With r2SCAN+rVV10, we obtain for intermetallic TaNbCo6Al4 [I4/mmm] (ε_biax = -2.25% in the (001) plane) a density of states within about 0.4 eV of the Fermi energy of 0.440 states/eV per atom, an energy relative to the unstrained structure of 15.60 meV atom⁻¹ and an average in-plane normal stress (+ tensile, − compressive) of -9.256 GPa.
Calculations on the barium tungsten oxide BaWO3 [Pm-3m] with r2SCAN+rVV10 yield a density of states within about 0.4 eV of the Fermi energy of 0.341 states/eV per atom.
Calculations on ScNiGa [P63/mmc] with GGA-PBEsol yield a ΔHf of -0.67 eV/atom.
Calculations on intermetallic Ba2MgIn3 [Cm] (ε_biax = +1.5% in the (001) plane) with r²SCAN (remark: doubtful: two programs disagree under PBEsol) yield a maximum first-shell Ba–neighbour separation r_max of 4.476 Å.
With r²SCAN, we obtain for Nowotny–Juza ZnLiP (under 9 GPa pressure) a volume per atom of 13.9 Å³/atom. Experimentally, ZnLiP (F-43m) at ambient pressure has a volume of 16.08 Å³/atom (diffraction).
With GGA-PBEsol, we obtain for L21 Co2MnGe (ε_biax = -4.5% in the (001) plane) a frequency of the lowest Γ-point optical mode (negative values denote imaginary frequencies) of 206.2 1/cm.
With LDA, we obtain for NiO [R-3m] a volume per atom of 8.4 Å³/atom. Experiment gives NiO (Fm-3m) a volume of 9.12 Å³/atom (diffraction).
Calculations on Mg4PtAgGe2 [P-6m2] with r²SCAN yield a density of states within about 0.2 eV of the Fermi energy of 0.327 states/eV per atom.
Calculations on Sn2Pb2Se2TeS [Cm] with HSE06 yield a ΔHf of -0.44 eV/atom.
With MACE-MPA-0 (machine-learned potential), we obtain for the calcium nickel aluminum silicide Ca3NiAl3Si2 [P-62m] a frequency of the lowest Γ-point optical mode (negative values denote imaginary frequencies) of 125.1 1/cm.
Calculations on intermetallic WPt2 [I4/mmm] with GAM yield a ΔHf of -0.04 eV/atom.
Calculations on Ga2In3P2Sb3 [R3m] (ε_[0001] = -1%, uniaxial) with SevenNet-l3i5 (machine-learned potential) yield a frequency of the lowest Γ-point optical mode (negative values denote imaginary frequencies) of 25.90 1/cm.
With SevenNet-l3i5 (machine-learned potential), we obtain for intermetallic Ti2CuSn [P4/mmm] a volume per atom of 16.6 Å³/atom.
Calculations on Zr4PN3 [Pm-3m] with LDA yield a bulk elastic modulus of 228 GPa.
Calculations on intermetallic ScHfIrRh [F-43m] with HSE06 yield a calculated band gap Eg of 0.00 eV.
Calculations on intermetallic TiNi2Sn [Fm-3m] with r²SCAN yield a lattice constant a of 6.067 Å, a crystallographic density Dx of 8.448 g/cm^3 and an average nearest-neighbor distance of 2.627 Å. Measurements on it find a = 6.095 Å (full-Heusler cubic, powder) and a density of 8.35 g/cm³ (AlCu2Mn type, powder, X-ray density).